Task: estimate the HSE06 result for titanium iridium rhodium arsenide (Ti4IrRh3As4) (P-43m) (on the lattice of Hf4IrRh3As4).
Answer: calculated minimum vertical band gap 1.467 eV

Task: estimate the r2SCAN result for the Pt-Cu-Al compound PtCu3Al4 (P4/mmm).
Answer: heat of formation -0.41 eV/atom

Task: estimate the r2SCAN result for ordered Cs1.5Na1.5Sb (P3m1).
Answer: CBM effective mass 0.17 m_e

Task: estimate the PBEsol result for the Ag-Ir-Ni-Al compound Ag4IrNiAl6 (P4mm).
Answer: D(E) averaged from about 0.4 eV below to about 0.4 eV above EF 0.324 states/eV per atom

Task: estimate the HSE06+D3 result for C10H16N2S2 (P-1) (at 1 GPa).
Answer: calculated VBM–CBM gap 3.46 eV

Task: estimate the r2SCAN result for NaCu7O4 (C2/m).
Answer: mean distance d_avg of the 2 nearest atoms from the Na site 2.180 Å

Task: estimate the HSE06 result for wurtzite-stannite Cu2CdSiS4 (at 2.5 GPa).
Answer: lattice parameter along the a axis 7.571 Å, b-axis lattice constant 6.416 Å, lattice constant c 6.209 Å, volumetric mass density 4.358 g/cm³, average distance from each atom to its closest neighbor 2.215 Å and d_min(Cd–first shell) 2.517 Å
In the lab, Cu2CdSiS4 (Pmn21) shows a = 7.6, b = 6.48, c = 6.25 Å (diffraction, on the paper's own axes). In the lab, Cu2CdSiS4 (wurtz-stannite, Pmn21) at ambient pressure shows a density of 4.258 g/cm³ (300 K, X-ray).

Task: estimate the SevenNet-l3i5 (machine-learned potential) result for the Ta-Ti-V-W compound TaTi3V6W2 (R-3m) (R-3m order with 50% unlike pairs).
Answer: heat of formation -0.04 eV/atom